compound, space group, system, theory, remark, result, experiment
Ru6Zn4SiGe, C2/m, -, DFT-HSE06, -, density of states within about 0.4 eV of the Fermi level 0.714 states/eV per atom; shear modulus (Hill average) 94.52 GPa; Young's modulus (Hill average) 247.0 GPa; highest zone-centre vibration of the computed cell 379.4 cm⁻¹; energy of mixing from Ru3Zn2Si and Ru3Zn2Ge in the Cmmm structure 1.851 meV/atom; Poisson's ratio (Hill average) 0.307, -
AgTl3As2Se2, P-4m2, -, DFT-HSE06, -, theoretical band gap 0.00 eV, -
GaZn2CaSi, "I4mm, tetragonal", in the SrZn2GaSi lattice, PET-OMat-S (machine-learned potential), -, lowest optical phonon at the zone centre (negative if imaginary) 65.97 cm⁻¹, -
PtNb7, "P4/mmm, tetragonal", -, GFN1-xTB (tight binding), -, lowest optical phonon at the zone centre (negative if imaginary) 32.82 cm⁻¹, -
Zn3CdSeTe3, "Amm2, orthorhombic", biaxially strained by +1% in the (010) plane, DFT-r2SCAN, -, lowest optical phonon at the zone centre (negative if imaginary) 39.74 cm⁻¹, -
InMgBr2Cl, "P4/mmm, tetragonal", -, DFT-PBEsol, -, volume 26.9 Å³ per atom, -
Cu2Rh4WMo, "Cmmm, orthorhombic", -, r²SCAN+SOC, -, formation energy -0.15 eV per atom, -
ZnMg3O4, "Pm, monoclinic", -, mBJ, -, theoretical smallest direct gap 4.395 eV, -
TiNb2CN2, P-3m1, -, DFT-HSE06, -, elastic constant C33 543.4 GPa; elastic constant C44 227.3 GPa; Poisson's ratio (Hill average) 0.236; longitudinal speed of sound in a polycrystal 8.990 km/s; transverse speed of sound in a polycrystal 5.286 km/s; elastic Debye temperature 801.0 K, -
FePTe, P21/c, -, DFT-HSE06, -, mean distance from P to its 3 nearest neighbours 2.224 Å, -
AgNb5, "Cmmm, orthorhombic", "uniaxial strain ∥ [100]: +3%, transverse dimensions constant", DFT-r2SCAN, without LO-TO splitting, highest zone-center phonon frequency 222 cm⁻¹, -
L12 MnNi3, "Pm-3m, cubic", in the Ni3Pd lattice, WC, -, density of states within about 0.2 eV of the Fermi level 1.078 states/eV per atom; spin polarisation near the Fermi level 3.45 %; largest spin moment on one atom 3.217 μB, "unstrained MnNi3 (Pm-3m): ordered moment = 3.18 μB (powder, for Mn, ordered, W = 0.905, neutron diffraction)"
rhombohedral GaLaO3, "R-3c, rhombohedral", uniaxial [0001] strain of -2%, PET-OMAD-S (machine-learned potential), -, volume 11.8 Å³ per atom, unstrained GaLaO3 (R-3c): volume = 11.91 Å³/atom (diffraction)
ZnCu2Hf, "P4/mmm, tetragonal", -, DFT-PBEsol, -, density of states within about 0.2 eV of the Fermi level 0.830 states/eV per atom; shear modulus (Hill average) 41.99 GPa; Young's modulus (Hill average) 113.9 GPa; elastic constant C11 174.1 GPa; elastic constant C12 100.6 GPa; elastic constant C13 122.9 GPa, -
AgIn2, P4/mmm, -, DFT-r2SCAN, -, volume 22.9 Å³ per atom, AgIn2 (I4/mcm): volume = 22.17 Å³/atom (diffraction)
Pd5AgSe, P4/mmm, -, DFT-PBEsol, -, lowest optical phonon at the zone centre (negative if imaginary) 90.69 cm⁻¹; resistivity from phonons at 300 K (in the basal plane) 11.99 μΩ cm; resistivity from phonons at 300 K (along c) 8.982 μΩ cm; electron-phonon coupling constant λ 0.191; electrons' mean free path at 300 K 13.89 nm, -
AlHgAgTe3, "Cm, monoclinic", -, PET-OMat-S+D3(BJ) (machine-learned potential), -, formation energy -0.19 eV per atom, -
Ga4NP2Sb, "P3m1, trigonal", uniaxial [1-100] strain of -2%, AM05, -, density of states within about 0.2 eV of the Fermi level 0.127 states/eV per atom, -
CuRu, "P4/mmm, tetragonal", in the RuIr lattice, DFT-PBEsol, -, density of states within about 0.2 eV of the Fermi level 1.625 states/eV per atom; mean Fermi velocity 3.162 10⁵ m/s; largest spin moment on one atom 0.078 μB, -
BaLuF5, P4/mmm, -, PET-MAD-S 1.6 (machine-learned potential), -, formation energy -4.35 eV per atom, -
SnCsF3, "R3c, rhombohedral", -, DFT-r2SCAN, -, theoretical band gap 4.20 eV, -
CsCl-type CsI, -, -, DFT-r2SCAN, -, lattice constant a 4.614 Å; density 4.393 g/cm³; mean distance to the nearest neighbour 3.996 Å; shortest distance from Cs to another atom 3.996 Å, "a = 4.562 Å (CsCl structure, x-ray diffraction), density = 4.51 g/cm³ (cubic, 298 K)"
Hf2TiS6, P-3m1, -1% biaxial strain in the (0001) plane, rev-vdW-DF2, -, theoretical smallest direct gap 0.520 eV, -
Zn2Mg2Se3Te, "C2, monoclinic", -, PBE0, -, theoretical smallest direct gap 3.374 eV, -